Computed values

ordered Si0.5Sn0.5 (space group No. 38) / PBEsol / unit cell dimension a 4.245 angstrom / lattice constant b 8.430 angstrom / c-axis length 11.97 angstrom / ρ_calc 4.551 g/cm³ / average nearest-neighbor distance ⟨dNN⟩ 2.501 angstrom / shortest distance between non-H atoms 2.382 angstrom
ZnMg2O3 (space group No. 139) / PBEsol / unit cell dimension a 2.997 angstrom / c-axis length 12.68 angstrom / ρ_calc 4.721 g/cm³ / average nearest-neighbor distance ⟨dNN⟩ 2.107 angstrom / minimum interatomic distance 2.098 angstrom
Ni9Fe2Mn (space group No. 123), Au dopant on a Ni site (site 2 of 4), 5.56% Au / PBEsol / unit cell dimension a 3.550 angstrom / c-axis length 10.48 angstrom / average of the 12 shortest interatomic distances from the doping site 2.558 angstrom / atomic volume change ΔΩ/Ω0 3.011 %
Ir3CaSrO8 (space group No. 160), N dopant on an O site (site 3 of 4), 1 in 16 / PBEsol / unit cell dimension a 6.276 angstrom / c-axis length 15.24 angstrom / average of the 2 shortest interatomic distances from the doping site 1.847 angstrom / atomic volume change ΔΩ/Ω0 0.244 %
silver copper sulfide (AgCuS) (space group No. 63), Cd dopant on an Ag site, 1 in 8 / PBEsol / unit cell dimension a 3.877 angstrom / lattice constant b 6.731 angstrom / c-axis length 8.028 angstrom / average of the 2 shortest interatomic distances from the doping site 2.699 angstrom / atomic volume change ΔΩ/Ω0 -1.019 %
AlGaO3 (space group No. 161), Ge dopant on an Al site, 1 in 8 / PBEsol / unit cell dimension a 4.929 angstrom / c-axis length 13.28 angstrom / average of the 6 shortest interatomic distances from the doping site 2.023 angstrom / atomic volume change ΔΩ/Ω0 2.210 %
AlInAsSb (space group No. 25) / PBE / unit cell dimension a 4.354 angstrom / lattice constant b 4.400 angstrom / c-axis length 6.191 angstrom
triclinic Al11Mn4, Mo dopant on a Mn site (site 1 of 2), 1 in 8 / PBE / unit cell dimension a 5.040 angstrom / lattice constant b 5.099 angstrom / c-axis length 8.839 angstrom / average of the 10 shortest interatomic distances from the doping site 2.678 angstrom / atomic volume change ΔΩ/Ω0 2.225 %
In5Al3P4As4 (space group P1), Sn substituting for In (site 2 of 5), 1 in 10 / PBEsol / unit cell dimension a 4.118 angstrom / lattice constant b 9.197 angstrom / c-axis length 10.93 angstrom / average of the 4 shortest interatomic distances from the doping site 2.598 angstrom / atomic volume change ΔΩ/Ω0 0.422 %
ordered Zr0.5Ti0.5Si2 (space group No. 22) / PBEsol / unit cell dimension a 4.926 angstrom / lattice constant b 8.423 angstrom / c-axis length 8.734 angstrom / ρ_calc 4.608 g/cm³ / average nearest-neighbor distance ⟨dNN⟩ 2.589 angstrom / minimum interatomic distance 2.573 angstrom
defect chalcopyrite ZnGa2Te4 (space group I-4) / PBE / unit cell dimension a 6.066 angstrom / c-axis length 12.03 angstrom; vs measured: a = 5.937, c = 11.87 Å (defect chalcopyrite, 298 K, structure uncertain)
HgCd3Se2Te2 (space group No. 156) / PBEsol / unit cell dimension a 4.457 angstrom / c-axis length 14.60 angstrom
Al3P2As (space group P3m1) / PBE / unit cell dimension a 3.949 angstrom / c-axis length 9.674 angstrom / ρ_calc 2.768 g/cm³ / average nearest-neighbor distance ⟨dNN⟩ 2.401 angstrom / minimum interatomic distance 2.387 angstrom
ordered In0.75Ga0.25Se (space group No. 156), S dopant on a Se site (site 4 of 4), 1 in 16 / PBE+D3(BJ) / unit cell dimension a 3.946 angstrom / c-axis length 16.52 angstrom / average of the 3 shortest interatomic distances from the doping site 2.537 angstrom / atomic volume change ΔΩ/Ω0 -0.657 %
SnNiCuAg (space group No. 216) / PBEsol / unit cell dimension a 6.165 angstrom
Ga2In2PAs3 (space group No. 160), Si dopant on an As site (site 1 of 3), 1 in 12 / PBE / unit cell dimension a 4.165 angstrom / c-axis length 41.21 angstrom / average of the 4 shortest interatomic distances from the doping site 2.535 angstrom / atomic volume change ΔΩ/Ω0 -0.362 %
InBiSb4Te9 (space group No. 8) / PBE+D3(BJ) / unit cell dimension a 22.23 angstrom / lattice constant b 4.290 angstrom / c-axis length 11.11 angstrom / ρ_calc 6.866 g/cm³ / average nearest-neighbor distance ⟨dNN⟩ 3.011 angstrom / cell angle beta (conventional cell) 116.5 °
BiPdHf (space group No. 107) / PBE / unit cell dimension a 3.378 angstrom / c-axis length 11.72 angstrom
TiFe (space group Pm-3m) / PBEsol / unit cell dimension a 2.917 angstrom / ρ_calc 6.942 g/cm³ / average nearest-neighbor distance ⟨dNN⟩ 2.526 angstrom / minimum interatomic distance 2.526 angstrom; vs measured: a = 2.978 Å (bcc, 298 K), density = 6.5 g/cm³ (298 K, as-cast)
3R-tantalum carbosulfide (space group No. 166) / PBE+D3(BJ) / unit cell dimension a 3.258 angstrom / c-axis length 25.15 angstrom; vs measured: a = 3.276, c = 25.62 Å (3-layer polytype, powder)
SnCuAg (space group No. 139), Au dopant on a Cu site, 10% Au / r²SCAN / unit cell dimension a 4.197 angstrom / c-axis length 12.72 angstrom / average of the 12 shortest interatomic distances from the doping site 2.864 angstrom / atomic volume change ΔΩ/Ω0 1.396 %
ErPt5 (space group Cmmm) / PBEsol / unit cell dimension a 5.280 angstrom / lattice constant b 9.162 angstrom / c-axis length 4.392 angstrom / ρ_calc 17.86 g/cm³ / average nearest-neighbor distance ⟨dNN⟩ 2.720 angstrom / mean nearest-neighbour (NN) distance of erbium for a coordination number of 18 3.308 angstrom
SnSiS2Se2 (space group No. 5) / PBEsol / unit cell dimension a 8.147 angstrom / lattice constant b 9.465 angstrom / c-axis length 5.687 angstrom / ρ_calc 3.868 g/cm³ / average nearest-neighbor distance ⟨dNN⟩ 2.233 angstrom / mean nearest-neighbour (NN) distance of silicon for a coordination number of 4 2.206 angstrom
palladium (Pd), (001) surface slab, about 14 Å thick / PBE / unit cell dimension a 2.787 angstrom / average nearest-neighbor distance ⟨dNN⟩ 2.775 angstrom / vertical distance between the top and bottom atoms 11.76 angstrom